First-principles data

crystal	symmetry	experiment	functional	result
Tl6BrCl5	C2/m	-	r2SCAN+rVV10	electron effective mass m_e* at 5° to [101] 0.33 m₀; m_e* perpendicular to that axis 0.36 m₀
MgHg2CdTe4	No. 121	-	r2SCAN+rVV10	in-plane (ab) electron effective mass 0.077 m₀; conduction-band effective mass along c 0.088 m₀
CaAmV2O8	I-4m2	-	r²SCAN	conduction-band effective mass along c 4.3 m₀
FeAuBr3Cl	No. 1	-	r2SCAN+U+rVV10	[110]-direction electron mass 9.1 m₀
FrCrF4	No. 189	-	r2SCAN+U	conduction-band effective mass along c 0.58 m₀
Na3In2GaO6	No. 12	-	r²SCAN	electron effective mass along the b axis 0.29 m₀; electron effective mass along a 0.29 m₀; m_e* (⊥ ab) 0.38 m₀
Cs4U3Si4O17	No. 8	-	r2SCAN+U	electron effective mass along a 2.3 m₀; electron effective mass along the b axis 5.4 m₀
K2CuSbCl6	No. 1	-	r2SCAN+rVV10	electron effective mass m_e* at 10° to [101] 0.39 m₀; effective mass of electrons (9° from the normal to the a–c plane) 1.8 m₀; electron effective mass m_e* at 19° to [10−1] 3.6 m₀
Li2CuHgF6	No. 14	-	r²SCAN	electron effective mass along the b axis 40 m₀
LaPtO3	No. 12	-	r²SCAN	m_e* (7° from c*) 0.76 m₀; electron effective mass along the b axis 1.0 m₀; effective mass of electrons at an angle of 7° to the crystallographic a axis 2.7 m₀
weberite-type La3TaO7	Cmcm	-	r²SCAN	conduction-band effective mass along c 0.86 m₀; electron effective mass along the b axis 3.6 m₀; electron effective mass along a 4.6 m₀
BaYCuTe2Se	No. 63	-	r2SCAN+rVV10	electron effective mass along a 0.29 m₀; electron effective mass along the b axis 0.62 m₀; conduction-band effective mass along c 0.78 m₀
MgCdTe2	Pmn21	-	r2SCAN+rVV10	electron effective mass along a 0.16 m₀; conduction-band effective mass along c 0.18 m₀; electron effective mass along the b axis 0.18 m₀
ScPaBr6	No. 12	-	r2SCAN+rVV10	[101]-direction electron mass 0.39 m₀; [10−1]-direction electron mass 9.1 m₀
Tl2ThBr6	P21/c	-	r2SCAN+rVV10	effective electron mass at 4° to the c direction 4.7 m₀; electron mass in a direction 4° away from the perpendicular to the b–c plane 13 m₀; electron effective mass along the b axis 14 m₀
Ca3Mg2Fe(CO3)6	P-1	-	r2SCAN+U	electron effective mass m_e* at 3° to [110] 6.9 m₀; electron effective mass m_e* at 11° to [1−10] 29 m₀
C22H28I2N4O2PtS2	No. 2	-	r2SCAN+rVV10	electron effective mass m_e* at 8° to [1−10] 3.4 m₀; electron effective mass m_e* at 14° to [110] 13 m₀; m_e* (5° from c*) 28 m₀
chalcopyrite CuInS2	I-42d	electron mass 0.16 m_e	r²SCAN	in-plane (ab) electron effective mass 0.097 m₀; conduction-band effective mass along c 0.10 m₀
Y2OS2	No. 14	-	r²SCAN	electron effective mass along the b axis 1.4 m₀; effective electron mass at 9° to the c direction 2.5 m₀; electron mass in a direction 9° away from the perpendicular to the b–c plane 13 m₀
C7H16N2O9	P21212	-	r2SCAN+rVV10	conduction-band effective mass along c 3.5 m₀; electron effective mass along a 9.8 m₀
C13H18N2O6	P-1	-	r2SCAN+rVV10	effective electron mass along a direction 2° from [010] 1.6 m₀
Li3Tm2ScSe6	No. 12	-	r²SCAN	electron effective mass along the b axis 0.46 m₀; effective mass of electrons at an angle of 9° to the crystallographic a axis 0.51 m₀; m_e* (9° from c*) 0.71 m₀
NH4N2SO2F5	P21/m	-	r2SCAN+rVV10	electron effective mass along a 2.2 m₀; electron effective mass along the b axis 3.2 m₀; m_e* (⊥ ab) 26 m₀
NaAlTeS	No. 9	-	r2SCAN+rVV10	effective electron mass at 10° to the c direction 0.29 m₀; m_e* perpendicular to that axis 0.28 m₀